Simulation summary

crystal  symmetry  theory  r2SCAN-calculated ε_inf  experiment
orthorhombic ordered In₀.₂₅Al₀.₇₅P  Pmn2₁  r²SCAN  7.86  -
orthorhombic TaMg₂N₃  Cmcm  r²SCAN  5.63  -
ZnGa2SnAs2P2  C2  r²SCAN  11.02  -
orthorhombic AlV₂O₇H  Cmmm  r²SCAN  2.76  -
rhombohedral In₁₀MgSe₁₀S₆  R3̄m  r²SCAN  8.07  -
hexagonal magnesium boron nitride  -  r²SCAN  3.84  -
rhombohedral ScSiSe₃  R3̄  r²SCAN  7.18  -
trigonal AlBeCaPN₄  P3₁  r²SCAN  4.53  -
tetragonal Al₂InSb₃  P4̄m2  r²SCAN  11.35  -
monoclinic bismuth scandate  -  r²SCAN  5.27  -
trigonal Hf₂GeAsS₄  P3̄m1  r²SCAN  6.84  -
orthorhombic HgBaS₂  Pmc2₁  r²SCAN  6.12  -
Ba7Sr6Hg(O2)14  P-1  r²SCAN  3.44  -
monoclinic TiMgCu₂O₄  C2/m  r²SCAN  6.94  -
orthorhombic Sn₅Al₃Ir₈Ta₈Li₃  Pmm2  r²SCAN  17.51  -
Al3TaW3N8  P63/mmc  r²SCAN  11.25  -
tetragonal Sn₃Zn₃As₂P₄  I4̄2d  r²SCAN  11.34  -
tetragonal TiAgO₂F  I4/mcm  r²SCAN  6.40  -
Sc2Zr3S9  R-3m  r²SCAN  7.69  -
orthorhombic niobium pentoxide  Pmmn  r²SCAN  4.83  -
spinel magnesium indium selenide  -  r²SCAN  6.81  -
monoclinic Ge₃MoTe₃O₂F₁₆  C2  r²SCAN  3.17  -
tetragonal Ga₂MgTe₄  I4̄  r²SCAN  7.74  -
orthorhombic ordered Ge₀.₈₇₅Si₀.₁₂₅O₂  Fmmm  r²SCAN  3.90  -
SrMg2Ga2N4  P4/m  r²SCAN  5.49  -
4H-silicon carbide  P6₃mc  r²SCAN  6.62  electronic permittivity 6.78 (4-layer polytype, along c, fit to measured refractive indices)
Ru2ZrSi  Fm-3m  r²SCAN  27.45  -
orthorhombic Cd₂MgSe₂S  Cmc2₁  r²SCAN  5.25  -
monoclinic Cd₂SbBr₂  P2₁/c  r²SCAN  6.09  -
monoclinic Bi₃SbS₆  P2₁/m  r²SCAN  11.43  -
trigonal ScGa₅B₆O₁₈  P3̄  r²SCAN  3.50  -
Cs2AgLuCl6  Fm-3m  r²SCAN  3.07  -